{"formula": "monoclinic C6N6O3", "sg": "P21", "case": "pressurized to 6 GPa", "measured": "C6N6O3 (P21): a = 6.093, b = 7.504, c = 9.297 Å (293 K, on the paper's own axes)", "xc": "r2SCAN+D3(BJ)", "a-axis length [Å]": 4.997, "cell length b [Å]": 7.617, "c-axis length [Å]": 8.260, "calculated density [g cm⁻³]": 2.213, "average distance from each atom to its closest neighbor [Å]": 1.253, "shortest N–X distance (X in the first shell) [Å]": 1.149}